First-principles data

NbGeB [Cmcm] / a learned potential, on a structure that the potential relaxed and DFT didn't / volume by a learned potential, on a structure that it relaxed and DFT didn't: 12.42 Å³ per atom / formation energy by a learned potential, on a structure that it relaxed and DFT didn't: -0.456 eV per atom / energy above rivals by a learned potential, on a structure that it relaxed and DFT didn't: 131 meV per atom
CuMgSmAs₂ [P6₃mc] / r²SCAN / volume: 22.1 Å³ per atom
ScZn₂NaS₄ [P-3m1], temperature: 300 / Boltzmann equation in PBEsol / mean lattice thermal conductivity at 300 K by the Boltzmann equation in PBEsol: 5.18 W/(m K)
Sn₂In₇Cu₃S₁₆ [Pmm2] / r2SCAN, of the electrons alone, at long wavelengths / refractive index: 2.913 / birefringence: 0.073
La2MgZrO6 [P21/c] / r²SCAN / density: 6.13 g/cm³ / energy above competing phases: 4 meV/atom / cohesive energy: 6.83 eV/atom
BaN₃Br [P2₁/m] / r²SCAN / highest vibration at Γ, without the longitudinal shift: 2135 cm⁻¹ / strongest Raman line between 120 and 400 cm⁻¹: 193 cm⁻¹ / scattering efficiency of the strongest Raman line between 120 and 400 cm⁻¹: 279.2 10⁻⁹ per cm and steradian / scattering efficiency of all the Raman lines between 120 and 400 cm⁻¹, longitudinal ones aside: 613.1 10⁻⁹ per cm and steradian / share of the strongest Raman line between 120 and 400 cm⁻¹ in the spectrum's area: 35 %
AuNaTe [Cmcm] / r²SCAN / density: 6.50 g/cm³ / energy above competing phases: 20 meV/atom / cohesive energy: 2.86 eV/atom
IrBaSb [P2₁3] / r²SCAN / volume: 29.3 Å³ per atom
β-OsP₄, temperature: 300, mass of: P, mass: 4.0 / Boltzmann equation in r2SCAN, with P's mass set to 4 / mean lattice thermal conductivity at 300 K by the Boltzmann equation in r2SCAN, with one element's mass changed: 89.50 W/(m K) / lattice thermal conductivity in its best direction at 300 K by the Boltzmann equation in r2SCAN, with one element's mass changed: 94.04 W/(m K) / lattice thermal conductivity in its worst direction at 300 K by the Boltzmann equation in r2SCAN, with one element's mass changed: 86.19 W/(m K) / ratio of the best direction's lattice thermal conductivity to the worst's at 300 K by the Boltzmann equation in r2SCAN, with one element's mass changed: 1.09 / mean lattice thermal conductivity with one isotope of each element at 300 K by the Boltzmann equation in r2SCAN, with one element's mass changed: 97.47 W/(m K) / mean width of the phonons, as a share of their frequency, at 300 K by the Boltzmann equation in r2SCAN, with one element's mass changed: 0.3 %
AlHgS₂ [Amm2] / DD-RSH-CAM with spin-orbit coupling / calculated excess of the least direct gap over the band gap by DD-RSH-CAM: 0.66 eV
ZrCuSn2 [P4/nmm] / r²SCAN / plasma energy in r2SCAN: 4.47 eV / resistivity at 300 K of a square wire 8 nm wide in r2SCAN: 42.8 μΩ cm / phonon-limited resistivity at 77 K by Ziman's formula in r2SCAN: 5.43 μΩ cm / rise of the phonon-limited resistivity with temperature at 300 K in r2SCAN: 0.35 % per K / Drude lifetime of the electrons at 300 K in r2SCAN: 8.4 fs / ratio of the highest to the lowest resistivity by direction in r2SCAN: 1.98
Ti₂CsNTe₂ [P4/mmm] / r2SCAN+rVV10 / net moment: 0.00 μB per atom
TmAg2AsS4 [P2], gap: HSE06, wavelength: 589, thickness: 500 / PBE (remark: 4f levels left out) / calculated Kane energy of the transition across the least direct gap: 0.61 eV
scheelite-type WSrO₄ / r²SCAN / energy of formation: -2.89 eV per atom [measured: formation enthalpy = -1639 kJ/mol (298 K, Barin's thermochemical tables)]
LuScW2N6 [Pc], gap: HSE06, wavelength: 800, thickness: 500 / r2SCAN+rVV10 with independent particles and HSE06's gap / spread of the onset of absorption between polarisations: 0.14 eV / absorption coefficient at 800 nm: 0.00 per μm / limiting solar efficiency of a film 500 nm thick: 17.2 % / electronic permittivity by independent particles: 11.37
AuNa₅Sb₂ [R-3m] / r2SCAN+rVV10 / net moment: 0.00 μB per atom
Al₂MgO₄ spinel, gap: G0W0 / the Bethe-Salpeter equation (on r2SCAN's bands, from G0W0's gap) / calculated photon energy of the first bright exciton (counted from G0W0's gap): 8.15 eV
InZrScN [P-6m2] / r²SCAN / density: 6.36 g/cm³ / cohesive energy: 5.53 eV/atom / states at Fermi level: 0.236 per eV per atom
Pb2Ti3O8 [C2/m] / r2SCAN+rVV10 / density: 6.44 g/cm³ / energy above competing phases: 39 meV/atom / cohesive energy: 6.11 eV/atom
WLaN₃ [Pna2₁] / r²SCAN / net moment: 0.00 μB per atom
BaNaRbH₄ [I4mm] / r²SCAN / energy of formation: -0.43 eV per atom
Sc₁₁La₁₃O₃₆ [P-1] / r²SCAN / volume: 13.7 Å³ per atom
CoNi₂KO₆ [P-31m], temperature: 300 / Boltzmann equation in r2SCAN+U / mean lattice thermal conductivity at 300 K by the Boltzmann equation in r2SCAN+U: 34.94 W/(m K) / share of the lattice thermal conductivity that is tunnelling between modes at 300 K by the Boltzmann equation in r2SCAN+U: 3 %
Ta₂AgLaO₇ [I-4m2] / r²SCAN (remark: without LO-TO splitting) / top optical phonon: 906 cm⁻¹